{"compound": "MnSnF6", "space_group": "P-1", "system": "Fe substituting for Mn, 1 in 4", "method": "DFT-HSE06", "cell length a [Å]": 5.574, "lattice parameter b [Å]": 5.587, "c lattice constant [Å]": 5.701, "mean dopant–neighbour distance over the 6 closest atoms [Å]": 2.083, "ΔV/V (per-atom volumes) [%]": -1.491}
{"compound": "MgCd2Te3", "space_group": "No. 9", "system": "Ag at the Cd position (AgCd) (site 2 of 2), substitution level 1/12", "method": "DFT-r2SCAN", "cell length a [Å]": 7.958, "lattice parameter b [Å]": 13.83, "c lattice constant [Å]": 7.984, "mean dopant–neighbour distance over the 4 closest atoms [Å]": 2.788, "ΔV/V (per-atom volumes) [%]": -0.598}
{"compound": "Cs4AgI3", "space_group": "No. 65", "system": "Se at the I position (SeI) (site 2 of 2), substitution level 1/12", "method": "DFT-r2SCAN", "cell length a [Å]": 11.03, "lattice parameter b [Å]": 15.45, "c lattice constant [Å]": 5.409, "mean dopant–neighbour distance over the 6 closest atoms [Å]": 3.644, "ΔV/V (per-atom volumes) [%]": -1.253}
{"compound": "Pb7STe6", "space_group": "No. 2", "method": "DFT-r2SCAN", "cell length a [Å]": 4.566, "lattice parameter b [Å]": 7.903, "c lattice constant [Å]": 13.68}
{"compound": "chalcopyrite copper indium telluride", "system": "Si at the Cu position (SiCu), substitution level 1/8", "method": "DFT-r2SCAN", "cell length a [Å]": 6.294, "c lattice constant [Å]": 12.65, "mean dopant–neighbour distance over the 4 closest atoms [Å]": 2.848, "ΔV/V (per-atom volumes) [%]": 3.271}
{"compound": "Ba2ZnGa3Al4", "space_group": "No. 21", "system": "Cd at the Ga position (CdGa) (5-fold site), substitution level 1/9", "method": "DFT-r2SCAN", "cell length a [Å]": 6.395, "lattice parameter b [Å]": 6.408, "c lattice constant [Å]": 11.13, "mean dopant–neighbour distance over the 5 closest atoms [Å]": 2.780, "ΔV/V (per-atom volumes) [%]": 1.296}
{"compound": "BaPt2P2", "space_group": "No. 139", "method": "DFT-r2SCAN", "cell length a [Å]": 4.543, "c lattice constant [Å]": 10.09}
{"compound": "nickel diselenide", "space_group": "No. 141", "system": "Pt at the Ni position (PtNi), substitution level 1/8", "method": "DFT-PBEsol", "cell length a [Å]": 6.956, "c lattice constant [Å]": 9.813, "mean dopant–neighbour distance over the 6 closest atoms [Å]": 2.484, "ΔV/V (per-atom volumes) [%]": 3.425}
{"compound": "Ta6GeSe11", "space_group": "No. 157", "system": "middle dopant pair", "method": "r2SCAN+D3(BJ)", "cell length a [Å]": 5.955, "c lattice constant [Å]": 25.27, "shortest Ge–Ge distance [Å]": 3.438}
{"compound": "BaLa3Ag4", "space_group": "No. 123", "system": "In at the Ag position (InAg), substitution level 1/16", "method": "DFT-r2SCAN", "cell length a [Å]": 5.508, "c lattice constant [Å]": 7.730, "mean dopant–neighbour distance over the 14 closest atoms [Å]": 3.603, "ΔV/V (per-atom volumes) [%]": 0.829}
{"compound": "vysotskite (palladium(II) sulfide)", "system": "Na at the Pd position (NaPd) (site 1 of 3), 6.25% Na-doped", "method": "DFT-r2SCAN", "cell length a [Å]": 6.519, "c lattice constant [Å]": 6.625, "mean dopant–neighbour distance over the 4 closest atoms [Å]": 2.636, "ΔV/V (per-atom volumes) [%]": 1.150}
{"compound": "Cs2CaMgBi2", "space_group": "No. 115", "method": "DFT-HSE06", "cell length a [Å]": 5.262, "c lattice constant [Å]": 9.138, "calculated density [g/cc]": 4.911, "mean NN distance [Å]": 3.436, "avg. distance from Ca to its 4 NNs [Å]": 3.147}
{"compound": "stannite-type Cu2CdSnTe4", "system": "Ta at the Cu position (TaCu), substitution level 1/8", "method": "DFT-r2SCAN", "remark": "doubtful: the k-mesh, or the interpolation on it, may be too coarse", "cell length a [Å]": 6.302, "c lattice constant [Å]": 12.58}
{"compound": "aluminum monoxycarbide", "space_group": "No. 115", "system": "Si at the C position (SiC), substitution level 1/8", "method": "DFT-r2SCAN", "cell length a [Å]": 3.354, "c lattice constant [Å]": 4.122, "mean dopant–neighbour distance over the 4 closest atoms [Å]": 2.260, "ΔV/V (per-atom volumes) [%]": 4.542}
{"compound": "ZrTiSi", "space_group": "No. 129", "method": "DFT-r2SCAN", "cell length a [Å]": 3.797, "c lattice constant [Å]": 7.339}
{"compound": "Al4AsSb3", "space_group": "I-42m", "method": "DFT-r2SCAN", "cell length a [Å]": 6.053, "c lattice constant [Å]": 24.18}
{"compound": "Ta3ReS6Se2", "space_group": "No. 8", "method": "r2SCAN+D3(BJ)", "cell length a [Å]": 6.581, "lattice parameter b [Å]": 25.00, "c lattice constant [Å]": 3.294}
{"compound": "Al4B2As3Sb3", "space_group": "Cm", "system": "Ge substituting for Sb (site 2 of 3), 1 in 9", "method": "DFT-r2SCAN", "cell length a [Å]": 17.55, "lattice parameter b [Å]": 3.877, "c lattice constant [Å]": 7.985, "average distance from the impurity site to its closest neighbour [Å]": 2.071, "ΔV/V (per-atom volumes) [%]": -1.612}
{"compound": "HfTi4N4", "space_group": "No. 87", "system": "Bi at the Ti position (BiTi), substitution level 1/16", "method": "DFT-r2SCAN", "cell length a [Å]": 6.907, "c lattice constant [Å]": 4.279, "mean dopant–neighbour distance over the 5 closest atoms [Å]": 2.439, "ΔV/V (per-atom volumes) [%]": 3.548}
{"compound": "orthorhombic Bi2Se3", "space_group": "Pnma", "measured": "a = 11.83, b = 4.09, c = 11.62 Å (diffraction, on the paper's own axes); Bi2Se3 (R-3m): density = 7.7 g/cm³ (293 K)", "method": "DFT-HSE06", "cell length a [Å]": 12.54, "lattice parameter b [Å]": 4.114, "c lattice constant [Å]": 11.60, "calculated density [g/cc]": 7.268, "mean NN distance [Å]": 2.744, "avg. distance from Bi to its 7 NNs [Å]": 3.134}
{"compound": "cubic pyrochlore calcium pyrotantalate", "measured": "a = 10.42 Å (pyrochlore)", "method": "DFT-r2SCAN", "cell length a [Å]": 10.43}
{"compound": "MoBiF6", "space_group": "No. 148", "method": "DFT-r2SCAN", "cell length a [Å]": 5.387, "c lattice constant [Å]": 15.47, "calculated density [g/cc]": 5.368, "mean NN distance [Å]": 2.082, "minimum nearest-neighbour distance [Å]": 2.055}
{"compound": "NiTeS2", "space_group": "No. 166", "method": "DFT-r2SCAN", "cell length a [Å]": 3.454, "c lattice constant [Å]": 22.87}
{"compound": "ScTe3", "space_group": "No. 11", "method": "r2SCAN+D3(BJ)", "cell length a [Å]": 4.208, "lattice parameter b [Å]": 4.255, "c lattice constant [Å]": 12.63, "calculated density [g/cc]": 6.371, "mean NN distance [Å]": 2.995, "avg. distance from Te to its 5 NNs [Å]": 3.056}